Computed values

Au2Cu, film, in (001) orientation,, about 11 Å thick, with Ag for the outermost Au | HISS | computed band gap: 0.00 eV
orthorhombic In3Ga2PSb4 (space group Imm2, No. 44) | HSE06 hybrid DFT (remark: doubtful: it includes the strain energy of another functional's geometry) | formation energy from the elements: -0.22 eV atom⁻¹
MnCo2Pb (space group Fm-3m) | OFR2 | net spin moment: 1.30 Bohr magnetons per atom
tetragonal CaRuBN (space group P4/nmm, No. 129) | r2SCAN meta-GGA | unit cell dimension a: 3.586 Å | c-axis length: 8.034 Å
tetragonal SrMgLaIn (space group P4mm, No. 99) | r2SCAN+SOC (remark: doubtful: it includes the strain energy of another functional's geometry) | formation energy from the elements: -0.34 eV atom⁻¹
tetragonal SrMgIn2Al (space group I-4m2, No. 119), Sn dopant on a Mg site, 1 in 5 | r2SCAN+SOC | substitution energy E_sub: 0.57 eV
tetragonal CeIr2Ge2 (space group P4/nmm, No. 129) | DFT (PBEsol) | net spin moment: 0.10 Bohr magnetons per atom
tetragonal TaNb7 (space group I4/mmm, No. 139), neutral Ta-on-Nb antisite defect (site 1 of 3), 32-atom cell | DFT (PBEsol) | electronic DOS in a window of about ±0.4 eV centered on the Fermi energy: 1.386 states/eV per atom
triclinic Pd6Bi5AsSb2 (space group P1, No. 1), far pair | HSE06 hybrid DFT (remark: doubtful: it includes the strain energy of another functional's geometry) | binding energy E_b of the defect pair (negative for attraction): -0.219 eV
(10-10) hexagonal NaICl2 surface (space group P63/mmc, No. 194), 3.8 Å film | HSE06 hybrid DFT | surface energy σ: 0.07 J m⁻²
trigonal MgZn2S2Se (space group P3m1, No. 156), neutral missing Mg atom (next to 4 S), 48-atom cell | DFT (PBEsol) (remark: doubtful: the moment doesn't fit the electron count, so bands are partly filled on this k-mesh) | net spin magnetisation per cell: 1.556 Bohr magnetons | largest local magnetic moment (spin contribution): 0.218 Bohr magnetons
tetragonal Zr4TaC4 (space group I4/m, No. 87) | HSE06 hybrid DFT | computed band gap: 0.00 eV
CaCu2O3 (space group Pmmn), Si substituting for O (3-fold site), 1 in 24 | r2SCAN meta-GGA | average distance from the impurity site to the 3 nearest atoms: 1.649 Å | relative change in mean atomic volume: 5.633 %
HfMn2P2, (100) film, about 8 Å thick (on the ordered crystal's own axes) | PBEsol+DMFT | largest paramagnetic-state d-shell local moment at long times: 1.800 Bohr magnetons | maximum instantaneous local moment of a d shell: 2.530 Bohr magnetons | effective mass enhancement: 2.761
(1 1 0) tetragonal Rh4Pt5Zn surface (space group P4/mmm, No. 123), 5.8 Å film | r2SCAN meta-GGA | electron work function: 5.31 eV
cubic Ca2AuGa (space group Fm-3m, No. 225), neutral missing Ga atom, 32-atom cell, from the pure elements | N12 (remark: doubtful: it includes the strain energy of another functional's geometry) | formation energy: 0.77 eV
orthorhombic Cs3RbCd2Sn2Te8 (space group P222, No. 16) | DFT-LDA (remark: doubtful: it includes the strain energy of another functional's geometry) | Rb2CdSnTe4–Cs2CdSnTe4 mixing energy (I-42m endmembers as reference): 2.019 meV atom⁻¹
TiSi3O8 (space group Pmmm), neutral Si vacancy (site 1 of 3), 36-atom cell, from the pure elements | TPSS (remark: doubtful: it includes the strain energy of another functional's geometry) | formation energy: 13.95 eV
monoclinic CdZn3O4 (space group Pm, No. 6), neutral missing Zn atom (site 1 of 6), 32-atom cell | HSE06 hybrid DFT | computed largest E_g near the Fermi energy: 0.925 eV | computed HOMO-LUMO energy gap ΔE_HL: 0.420 eV | net spin magnetisation per cell: 2 Bohr magnetons | largest local magnetic moment (spin contribution): 0.551 Bohr magnetons; vs experimental value: CdZn3O4 (alloy, P63mc): band gap 2.46 eV (film, near-band-edge luminescence)
tetragonal HfZrAg2 (space group P4mm, No. 99) | r2SCAN meta-GGA | unit cell dimension a: 3.455 Å | c-axis length: 6.585 Å
orthorhombic copper germanate (space group Pmma, No. 51), Te dopant on a Cu site, 1 in 8 | BEEF-vdW (remark: not the ground state; doubtful) | net spin magnetisation per cell: 5 Bohr magnetons | largest local magnetic moment (spin contribution): 0.599 Bohr magnetons
tetragonal RuCu8 (space group I4/mmm, No. 139) | MACE-MPA-0 (machine-learned potential) | VRH shear modulus G: 52.37 GPa | polycrystalline Young's modulus (Hill): 140.2 GPa | elastic constant C11: 233.8 GPa | elastic constant C12: 77.52 GPa | elastic constant C13: 129.0 GPa | elastic constant C33: 166.6 GPa
kesterite CZTSe, P dopant on a Sn site, 1 in 4 | DFT (PBEsol) | computed HOMO-LUMO energy gap ΔE_HL: 0.000 eV
orthorhombic LaRh2Zn5 (space group Immm, No. 71) | r2SCAN+D3(BJ) | volume per atom: 17.0 Å3/atom
LaAlGeO5 (space group C2/c), F substituting for O (3-fold site), 1 in 20 | r2SCAN meta-GGA | substitution energy E_sub: 1.34 eV
TiNi2Si6 (space group C2/m) | r2SCAN meta-GGA | electronic DOS in a window of about ±0.4 eV centered on the Fermi energy: 0.388 states/eV per atom
(1 0 0) orthorhombic Sc3Pt2Al surface (space group Immm, No. 71), 5.3 Å film | DFT-LDA | electron work function: 3.78 eV
Ti2VMo2 (space group R-3m) | HSE06 hybrid DFT (remark: doubtful: it includes the strain energy of another functional's geometry) | formation energy from the elements: -0.04 eV atom⁻¹
tetragonal Hf3TaMn4 (space group P4/mmm, No. 123), Bi dopant on a Ta site, 1 in 4 | MS0 | electronic DOS in a window of about ±0.4 eV centered on the Fermi energy: 0.754 states/eV per atom | spin polarization P close to the Fermi level: -44.68 % | largest local magnetic moment (spin contribution): 0.769 Bohr magnetons
monoclinic PtPdTe2Se2 (space group P21/c, No. 14) | DFT (PBEsol) (remark: without LO-TO splitting) | highest optical phonon frequency at Γ: 194 cm⁻¹
(10-10) rhombohedral MgCu5 surface (space group R32, No. 155), 6.5 Å film | r2SCAN meta-GGA | electronic DOS in a window of about ±0.2 eV centered on the Fermi energy: 0.362 states/eV per atom
rhombohedral CaBi2S4 (space group R-3m, No. 166), isolated sheet, 2 layers | PBEsol+D3 | E_vac − E_CBM: 4.95 eV